* C<sub>8</sub>H<sub>7</sub>F<sub>3</sub>O (space group P2<sub>1</sub>2<sub>1</sub>2<sub>1</sub>): r2SCAN+rVV10 effective mass of electrons along the crystallographic a axis 1.5 m0, effective electron mass in the b direction 3.5 m0, electron m* (∥ c) 10 m0
* Ca<sub>6</sub>Zn<sub>5</sub>In (space group Cmmm): r2SCAN average Bader charge of Ca 1.30 e, average Bader charge of Zn -1.25 e, average Bader charge of In -1.50 e
* ordered Cd<sub>0.25</sub>Zn<sub>0.75</sub>S (space group P-43m): r2SCAN quadrupole asymmetry parameter for sulfur 0.00, absolute value of the nuclear quadrupole coupling constant of sulfur 2.93 MHz, frequency of the uppermost S NQR line 1.47 MHz
* Zr<sub>8</sub>CoNi<sub>2</sub> (space group I4/mmm): r2SCAN principal EFG component V<sub>zz</sub> at the Co site -0.54 ×10²¹ V/m², quadrupole asymmetry parameter for cobalt 0.83, absolute value of the nuclear quadrupole coupling constant of cobalt 5.48 MHz, frequency of the uppermost Co NQR line 1.09 MHz, principal EFG component V<sub>zz</sub> at the Ni site -1.81 ×10²¹ V/m², quadrupole asymmetry parameter for nickel 0.01
* Ca<sub>5</sub>Al<sub>2</sub>Si<sub>2</sub>N<sub>8</sub> (space group Pbcn): r2SCAN closest Si–N contact distance 1.70 angstrom, closest Al–N contact distance 1.84 angstrom, closest Ca–N contact distance 2.37 angstrom
* TaMo (space group Pm-3m): r2SCAN abs. cross section per particle volume (small sphere in water, 400–700 nm) 13 μm²/μm³, abs. cross section per particle volume (small sphere in water, 700–1350 nm) 4.2 μm²/μm³
* K<sub>3</sub>LaNp<sub>2</sub>Te<sub>6</sub> (space group C2/m): r2SCAN+rVV10 effective mass of holes at 13° to the a-axis 0.43 m0, hole effective mass at 13° from the normal to the ab plane 1.8 m0, effective mass of holes in the b direction 1.9 m0
* V<sub>2</sub>Rh<sub>2</sub>Au (space group P4/mbm): r2SCAN bandgap calculated with spin–orbit coupling (SOC) 0.00 eV
* half-Heusler YPtSb: r2SCAN calculated minimum direct energy gap 0.46 eV, bandgap calculated with spin–orbit coupling (SOC) 0.25 eV; vs experiment: band gap = 0.16 eV (high-temperature resistivity)
* Na<sub>3</sub>Sc<sub>2</sub>RuO<sub>6</sub> (space group C2/m): r2SCAN magnetic polarization J 0.086 T
* quaternary Heusler TaFeCoAl: r2SCAN modulus of the Fe atomic spin moment with SO coupling 1.37 Bohr magnetons, modulus of the Co atomic spin moment with SO coupling 1.20 Bohr magnetons
* SiO<sub>2</sub> (space group Cmce): r2SCAN atomic volume 17 Å³/atom; vs experiment: SiO2 (P3221): volume = 13.03 Å³/atom (diffraction)
* Rh<sub>2</sub>VGe (space group I4/mmm): r2SCAN d(log moment)/d(log volume) 1.15, modulus of hydrostatic compression 224 GPa
* Bi<sub>2</sub>CuTiS<sub>5</sub> (space group Cmc2<sub>1</sub>): r2SCAN+rVV10 Bi 6s partial density of states at the Fermi level per eV per Bi atom 0.007, Bi 6p partial density of states at the Fermi level per eV per Bi atom 0.54, Cu 3d partial density of states at the Fermi level per eV per Cu atom 0.046, Ti 3d partial density of states at the Fermi level per eV per Ti atom 0.96, S 3p partial density of states at the Fermi level per eV per S atom 0.080
* Cs<sub>2</sub>SiIBr<sub>5</sub> (space group I4mm): r2SCAN+rVV10 formation energy -1.3 eV atom⁻¹
* Hf<sub>3</sub>Fe<sub>8</sub>Ge (space group R3m): r2SCAN d(log moment)/d(log volume) 1.04, modulus of hydrostatic compression 155 GPa